ScNH3Cl3 [P-1]
functional: r2SCAN
net magnetization: 0.00 μB/atom

ZnCd4O5 [R3m], lithium interstitial
functional: r2SCAN
remark: may include the filling of a band
E_b of one added Li atom: 2.43 eV
single-Li insertion potential: 2.43 V

Mo8AlGa15O48 [Fmm2], (100)-oriented surface
functional: r2SCAN
surface energy γ: 0.75 J/m²

HgGd2S4 [I-42d]
functional: HSE06
calculated minimum vertical gap between the valence and conduction bands: 1.99 eV
calculated fundamental gap including spin–orbit effects: 1.98 eV

Pt2PdSi [Pnma], (011) surface
functional: r2SCAN
remark: on (011), with the saddle 0.02 eV below the gas
r2SCAN E_act for surface dissociation of H2O (gas-phase initial state): 0.00 eV

Si3As4 [Cm], spin polarisation off
functional: r2SCAN
calculated bandgap energy: 0.00 eV

BiMg2O6P [Cmcm]
functional: r2SCAN+rVV10
ΔH_f: -2.54 eV atom⁻¹

Pb3In3Tb2 [Pmmm]
functional: r2SCAN+rVV10
shear elastic modulus: 21 GPa
Young modulus: 58 GPa

Na2Te2O5 [C2/c]
functional: HSE06
average volume per atom: 15.7 Å³/atom
measured: volume = 15.02 Å³/atom (diffraction)

BaCdAsF [P4/nmm], (102) surface
functional: r2SCAN+rVV10
surface energy γ: 0.63 J/m²

Sn3FeMn2 [Cmmm]
functional: r2SCAN
shear elastic modulus: 49 GPa
Young modulus: 121 GPa

AgCaP [P63/mmc], (10-13)-oriented surface
functional: r2SCAN
surface energy γ: 0.89 J/m²

Ni6VGe [P4/mmm]
functional: the RPA on formation and cohesion (on r2SCAN's orbitals)
formation energy from exact exchange plus RPA correlation (EXX+RPA): -0.18 eV atom⁻¹

HfY2O5 [Cmcm]
functional: derived from HSE06, and from the study of self-trapping (r2SCAN, with the carrier's self-interaction removed), with any spin-orbit correction
calculated conduction band minimum relative to the small hole polaron level, with any spin-orbit correction to E_g: 3.77 eV

Nb3TiN6 [P21/m]
functional: r2SCAN
shear elastic modulus: 116 GPa
Young modulus: 303 GPa

SnRh5 [Cmmm]
functional: r2SCAN
net magnetization: 0.00 μB/atom

Zr8Ge7MoO32 [I-4]
functional: HSE06
average volume per atom: 10.5 Å³/atom

GdO(NO3) [Cmme]
functional: r2SCAN+rVV10
largest local moment: 6.85 Bohr magnetons
saturation magnetization: 0.00 T
energy by which FM order is favored over the best competing order: -5 meV per magnetic atom

KAs [P212121]
functional: r2SCAN+rVV10
density: 3.11 g cm⁻³
E_compound − E_competing phases: -26 meV/atom
cohesive energy of the solid: 2.58 eV atom⁻¹

Rb4SiS4 [P42/nmc]
functional: evGW0
calculated bandgap energy: 5.15 eV

BaLi3Ge2 [C2/m], (20-1)-oriented surface
functional: r2SCAN
surface energy γ: 0.44 J/m²

Al2Ni4Ti3 [P-3m1]
functional: r2SCAN
calculated bandgap energy: 0.00 eV

wurtzite CdS [P63mc]
functional: r2SCAN
calculated minimum vertical gap between the valence and conduction bands: 1.63 eV
measured: band gap = 2.41 eV (wurtzite, 300 K)

calcium ferrite-type CaAl2O4 [Pnma], In on Ca's site
functional: r2SCAN, against HSE06's band edges
depth of the donor charge transition level from the CBM: 2.13 eV
E_A − E_V: 4.70 eV
depth ΔE of the deepest defect level from the closer of E_c and E_v: 2.13 eV

Sn2Al2La3 [Immm]
functional: r2SCAN
net magnetization: 0.00 μB/atom

B3 BeS
functional: r2SCAN
ΔH_f: -1.22 eV atom⁻¹
measured: formation enthalpy = -56 kcal/mol (zincblende, 298.15 K, solution calorimetry)

TiBaN2 [P21/c]
functional: r2SCAN
density: 4.92 g cm⁻³
E_compound − E_competing phases: 15 meV/atom
cohesive energy of the solid: 5.58 eV atom⁻¹

Sc6GeS5 [C2/m], (10-1)-oriented surface
functional: RPBE
RPBE E_ads(N2, molecular): -0.18 eV

Ti4GeSi7 [I212121]
functional: r2SCAN
average formation energy E_f for a vacancy set: 2.31 eV

Cu2BaO2 [I41/amd]
functional: r2SCAN+rVV10
ΔH_f: -1.52 eV atom⁻¹

Al3Zr2 [Fdd2], (010)-oriented surface
functional: r2SCAN+rVV10
work function φ: 3.90 eV

PdSe2 [C2/c], silver interstitial
functional: the study of a defect (r2SCAN, against HSE06's band edges)
ΔE_f of the defect at midgap under optimal growth conditions for its formation: 0.93 eV
energy to form the interstitial from its elemental reservoir at a mid-gap Fermi level: 0.81 eV